Simulation summary

Hf3C2N (C2/m); GGA-PBEsol; N(E) within ~0.4 eV of E_F 0.187 states/eV per atom
ordered In0.2Ga0.8N (#160), Zn_{Ga} (site 2 of 4), 1 out of 12; GGA-PBE; calculated largest gap near E_F 0.675 eV; calculated energy of the lowest unoccupied state relative to the highest occupied state 0.000 eV [experimental value: In0.2Ga0.8N (alloy, P63mc): band gap = 2.58 eV (film, 51 nm, band-edge photoluminescence peak)]